Simulation summary

1. cubic SnPb$_3$Te$_4$ (Pm$\bar{3}$m): GGA-PBEsol lattice constant a 6.389 Å
2. gamma''-NbNi$_3$ (I4/mmm): GGA-PBEsol lattice constant a 3.589 Å, lattice constant c 7.385 Å, density 9.389 g/cm³, mean distance to the nearest neighbour 2.538 Å, shortest distance between two atoms 2.538 Å [experiment: a = 3.62, c = 7.41 Å (D022)]
3. Lu (P63/mmc): GGA-PBE lattice constant a 3.503 Å, lattice constant c 5.470 Å, density 9.998 g/cm³, mean distance to the nearest neighbour 3.401 Å, shortest distance between two atoms 3.401 Å [experiment: a = 3.503, c = 5.551 Å (α, hcp), density = 9.84 g/cm³ (hexagonal, 298 K)]
4. HfZrSnS6 (P3m1), La substituting for Zr, 1 in 4: PBE+D3(BJ) lattice constant a 3.691 Å, lattice constant c 16.96 Å, mean distance from the doped site to its 6 nearest neighbours 2.764 Å, change in volume per atom 1.234 %
5. monoclinic W$_4$Ge$_3$Si$_5$ (Cm): GGA-PBEsol lattice constant a 8.586 Å, lattice constant b 3.241 Å, lattice constant c 12.57 Å
6. CdGePAs (R3m): GGA-PBEsol lattice constant a 4.074 Å, lattice constant c 20.22 Å
7. rhombohedral BaMo$_6$S$_8$ (R$\bar{3}$): r²SCAN lattice constant a 9.367 Å, lattice constant c 11.85 Å [experiment: a = 9.31, c = 11.7 Å (rhombohedral, hexagonal axes)]
8. trigonal H$_2$NiO$_2$ (P$\bar{3}$m1), ε$_{biaxial}$ = +0.75%, strain plane (0001): rev-vdW-DF2 lattice constant a 3.166 Å, lattice constant c 4.416 Å [experiment: unstrained H2NiO2 (P-3m1): a = 3.117, c = 4.595 Å (powder, X-ray diffraction)]
9. rhombohedral ZrVC$_2$ (R$\bar{3}$m): r²SCAN lattice constant a 3.140 Å, lattice constant c 15.33 Å, density 6.324 g/cm³, mean distance to the nearest neighbour 2.182 Å, shortest distance between two atoms 2.143 Å
10. MnCo6Pt (P4/mmm), Zn substituting for Co (next to 8 Co and 4 Mn), 4.17% Zn: GGA-PBEsol lattice constant a 3.553 Å, lattice constant c 7.079 Å, mean distance from the doped site to its 12 nearest neighbours 2.531 Å, change in volume per atom 2.188 %
11. GaAl5N6 (R3), Si substituting for Al (site 3 of 3), 1 in 20: GGA-PBE lattice constant a 5.445 Å, lattice constant c 15.22 Å, mean distance from the doped site to its 4 nearest neighbours 1.791 Å, change in volume per atom 0.405 %
12. monoclinic Ti$_4$C$_3$ (C2/m), Pb substituting for Ti (site 1 of 2), 25% Pb doping, +3% biaxial strain in the (10$\bar{1}$0) plane: GGA-PBEsol lattice constant a 6.253 Å, lattice constant b 3.623 Å, lattice constant c 8.570 Å, mean distance from the doped site to its 4 nearest neighbours 2.308 Å, change in volume per atom 7.319 %
13. monoclinic HfZrS$_2$Se$_2$ (Cm): PBE+D3(BJ) lattice constant a 13.41 Å, lattice constant b 3.674 Å, lattice constant c 6.356 Å, density 5.924 g/cm³, mean distance to the nearest neighbour 2.581 Å, β of the conventional cell 118.3 °
14. AgTe3 (Im-3m): GGA-PBE lattice constant a 6.142 Å, density 7.033 g/cm³, mean distance to the nearest neighbour 3.071 Å, mean distance from Te to its 6 nearest neighbours 3.071 Å
15. CuSe2 (Pnnm): GGA-PBE lattice constant a 5.063 Å, lattice constant b 6.230 Å, lattice constant c 3.820 Å, density 6.105 g/cm³, mean distance to the nearest neighbour 2.442 Å, shortest distance between two atoms 2.372 Å [experiment: a = 5.103, b = 6.292, c = 3.812 Å (diffraction, on the paper's own axes)]
16. C11b WSi$_2$: GGA-PBEsol lattice constant a 3.201 Å, lattice constant c 7.815 Å, density 9.953 g/cm³, mean distance to the nearest neighbour 2.595 Å, shortest distance between two atoms 2.589 Å [experiment: a = 3.22, c = 7.87 Å (body-centered tetragonal, X-ray diffraction), density = 9870 kg/m³ (C11b)]
17. trigonal HfSiC$_2$ (P3m1), N substituting for C (next to 4 Si), 6.25% N doping: GGA-PBEsol lattice constant a 3.290 Å, lattice constant c 10.99 Å, mean distance from the doped site to its 4 nearest neighbours 1.999 Å, change in volume per atom -0.550 %
18. rhombohedral NbCo$_2$ (R$\bar{3}$m), ε$_{biaxial}$ = +0.5%, strain plane (111): GGA-PBEsol lattice constant a 4.716 Å, lattice constant c 11.45 Å
19. cubic NbNiSi (F$\bar{4}$3m), Co substituting for Ni, 12.5% Co doping: DFT-LDA lattice constant a 5.573 Å, mean distance from the doped site to its 8 nearest neighbours 2.397 Å, change in volume per atom -0.269 %
20. HfTiSi2 (Cm): GGA-PBEsol lattice constant a 13.33 Å, lattice constant b 7.377 Å, lattice constant c 5.099 Å, β of the conventional cell 90.56 °
21. orthorhombic Sr$_2$ZnS$_3$ (Pnma): GGA-PBE lattice constant a 8.536 Å, lattice constant b 4.094 Å, lattice constant c 16.51 Å, density 3.878 g/cm³, mean distance to the nearest neighbour 2.572 Å, mean distance from Sr to its 7 nearest neighbours 3.086 Å [experiment: a = 8.458, b = 4.069, c = 16.401 Å (powder, on the paper's own axes)]
22. monoclinic Ta$_3$Nb$_5$N$_8$ (Pm), Zr substituting for Nb (site 1 of 5), site fraction 1/10: GGA-PBEsol lattice constant a 5.136 Å, lattice constant b 5.519 Å, lattice constant c 5.932 Å, mean distance from the doped site to its 6 nearest neighbours 2.241 Å, change in volume per atom 0.666 %
23. Al$_2$SeS, freestanding sheet: GGA-PBEsol lattice constant a 3.630 Å, height between the outermost atoms 4.843 Å
24. hexagonal SnGe (P6$_3$/mmc): GGA-PBE lattice constant a 4.100 Å, lattice constant c 6.903 Å, density 6.322 g/cm³, mean distance to the nearest neighbour 2.930 Å, shortest distance between two atoms 2.930 Å